- InAlSb2 [R3m], (11-20) surface, 4.4 Å film: DFT (LDA) ionization potential 5.16 eV
- SnGeSSe [Pm], two-dimensional (2D) nanosheet, layer count 1: rVV10 (remark: doubtful) ionization potential 4.54 eV
- MgTe [F-43m], (110) surface, 6.9 Å film: rSCAN ionization potential 5.98 eV
- Al6P4SbAs [Cm], (010) surface, 17.9 Å film: DFT-PBE ionization potential 4.97 eV
- TlAlSSe(11-20) surface [R3m], thickness t = 5.5 Å: DFT-PBE ionization potential 5.40 eV
- BaScO<sub>2</sub>I(100) surface [Cmcm], thickness t = 9.1 Å: HSEsol ionization potential 5.26 eV
- GeSSe, two-dimensional (2D) nanosheet: DFT-PBE (remark: doubtful) ionization potential 6.05 eV
- Ga<sub>4</sub>AlP<sub>2</sub>As<sub>3</sub>(100) surface [I-4m2], thickness t = 7.9 Å: DFT (LDA) ionization potential 5.29 eV
- monoclinic gallia(100) surface, thickness t = 6.0 Å: HSE06@PBE ionization potential 8.34 eV
- rutile (titanium(IV) oxide), (110) slab, thickness t = 9.7 Å: PBEsol+U ionization potential 7.28 eV [experiment: ionisation energy = 8 eV ((110) face)]
- Sn2ZnO3 [P21/m], sheet, 1 layer: PBE+D3 ionization potential 5.15 eV
- monoclinic KO<sub>3</sub>Cl(010) surface, thickness t = 16.8 Å: DFT-r2SCAN ionization potential 6.94 eV
- Sn2Ge2H, sheet, with Br for the outermost H: DFT-HSE06 ionization potential 5.73 eV
- MgO (magnesium monoxide), (110) slab, thickness t = 14.9 Å: DFT-PBEsol ionization potential 4.68 eV [experiment: MgO (Fm-3m): ionisation energy = 6.7 eV (MIES)]
- TiSiC<sub>2</sub>(11-20) surface [R3m], thickness t = 9.5 Å: DFT (LDA) ionization potential 4.22 eV
- α-cristobalite silicon(IV) oxide(001) surface, thickness t = 7.0 Å: HSE06@PBE ionization potential 9.47 eV [experiment: SiO2 (amorphous): ionisation energy = 9.4 eV]